First-principles data

Q: What does vdW-DF3-opt2 give for Cl$_\text{B}$ (site 1 of 3) in W$_{3}$Ta$_{3}$B$_{4}$ in No. 8 (1/12 substitution) (remark: doubtful: it includes the strain energy of another functional's geometry)?
A: The substitution energy is 5.1 eV.

Q: What does GGA-PBEsol give for Zr2Sn in P4/nmm?
A: The second-order elastic constant C$_{33}$ is 214.0 GPa, the second-order elastic constant C$_{44}$ is 45.68 GPa and the Voigt-Reuss-Hill Poisson ratio ν$_{VRH}$ is 0.362.

Q: What does r2SCAN-L give for neutral V$_\text{C}$ (site 1 of 3) in Mo$_{4}$Ti$_{3}$HfC$_{8}$ in No. 10 (32-atom cell, chemical potentials of the pure elements) (remark: doubtful: it includes the strain energy of another functional's geometry)?
A: The defect formation energy is 0.0 eV.

Q: What does HSE give for a (10-10) film of Zr6CO2 (about 15 Å thick (on the ordered crystal's own axes), with N for the outermost O)?
A: The theoretical energy band gap is 0.0 eV.

Q: What does GGA-PBEsol give for Ba2SrBi2 in P-3m1?
A: The modulus of rigidity (Hill average) is 11.35 GPa, the VRH-averaged elastic modulus E is 29.84 GPa, the second-order elastic constant C$_{11}$ is 43.72 GPa, the second-order elastic constant C$_{12}$ is 23.97 GPa, the second-order elastic constant C$_{13}$ is 16.37 GPa and the second-order elastic constant C$_{33}$ is 41.25 GPa.

Q: What does GGA-PBEsol give for AlPtSc in No. 62?
A: The volume is 17 Å^3/atom.

Q: What does HSE give for Ge$_\text{In}$ in In$_{2}$CuLiSe$_{4}$ in No. 121 (1/8 substitution)?
A: The theoretical largest spacing between adjacent energy levels near the Fermi level is 0.711 eV and the theoretical E$_{gap}$ (HOMO-LUMO) is 0.000 eV.
Experiment gives undoped In2CuLiSe4 (alloy, I-42d) a band gap of 1.5 eV.

Q: What does HISS give for a (001) slab of WZn$_{2}$O$_{4}$ in No. 15 (film thickness 4.3 Å) (remark: doubtful: the cells may differ in a second way, such as a distortion that only some of them made, so their differences needn't come from the stated change)?
A: The E$_{vac}$ − E$_{CBM}$ is 3.8 eV.